PBEsol gives Ga$_{6}$Zr$_{2}$C [No. 225] (fixed Ti$_{2}$Ga$_{6}$C cell) (remark: doubtful) a mean nearest-neighbour distance of 2.287 Å.

LDA predicts that Sn$_{6}$Re$_{6}$Sc [No. 191] has a near-Fermi-level density of states (DOS, window half-width ≈ 0.4 eV) of 0.892 states/eV per atom.

PBE predicts that PdAu2InSn [P3m1] (remark: doubtful) has a near-Fermi-level density of states (DOS, window half-width ≈ 0.2 eV) of 0.323 states/eV per atom.

PET-OMat-S (machine-learned potential) predicts that MnFeCoGa [F-43m] has an E$_{f}$ of -0.14 eV per atom.

Experimentally, PbCs4Cl6 (R-3c) has an optical gap of 4.37 eV (optical absorption). HSEsol gives PbCs$_{4}$Cl$_{6}$ [No. 167] a calculated direct gap E$_{g}$,dir of 5.240 eV.

MACE-MPA-0 (machine-learned potential) predicts that Pb$_{2}$HfBa$_{3}$O$_{9}$ [No. 123] has a compression modulus of 118 GPa.

SCAN gives ScCs$_{3}$Cl$_{6}$ [No. 225] (fixed Rb$_{3}$ScCl$_{6}$ cell) a calculated VBM–CBM gap of 4.83 eV.

MACE-MPA-0 (machine-learned potential) predicts that W4GeC3 [P-43m] (remark: without LO-TO splitting) has a maximum zone-center phonon frequency (no LO-TO splitting) of 523 cm⁻¹.